{"formula": "Hf3Si3N8", "sg": "Imm2", "xc": "PBEsol", "remark": "doubtful", "hole eff. mass (directional harmonic avg.) [m_0]": 2.136}
{"formula": "gadolinium yttrium bromide (GdYBr6)", "sg": "C2", "xc": "PBE+D3(BJ)", "E_f [eV/atom]": -2.13}
{"formula": "Sr-Ir compound SrIr2", "sg": "Fd-3m", "case": "neutral interstitial N atom, 24-atom cell, Sr-rich", "xc": "r2SCAN", "formation enthalpy [eV]": 0.16}
{"formula": "Ti4Ni4SiGe3", "sg": "Pm", "xc": "LDA", "atomic volume [Å³/atom]": 12.9}
{"formula": "scandium copper sulfide (ScCuS2)", "sg": "P3m1", "case": "(11-20) slab, 5.6 Å film", "experimental value": "bulk ScCuS2 (P3m1): smallest direct gap 2.3 eV (optical absorption)", "xc": "PBE", "calculated lowest direct band-gap energy E_dir [eV]": 1.088}
{"formula": "GeSb2Te4", "sg": "R3m", "xc": "rev-vdW-DF2", "calculated band gap [eV]": 0.24}
{"formula": "magnesium zinc telluride (MgZnTe2)", "sg": "R3m", "case": "(11-20) slab, 8.8 Å film", "xc": "PBEsol", "ionisation energy [eV]": 5.53}
{"formula": "lead fluoride (PbF2)", "sg": "Fm-3m", "case": "Cl incorporated on the F sublattice, 1 in 16", "experimental value": "undoped PbF2 (cubic, Fm-3m): band gap 5.0 eV", "xc": "HSE06@PBE", "calculated width of the largest electronic gap close to E_F [eV]": 5.300, "calculated electronic gap between occupied and empty levels [eV]": 5.300}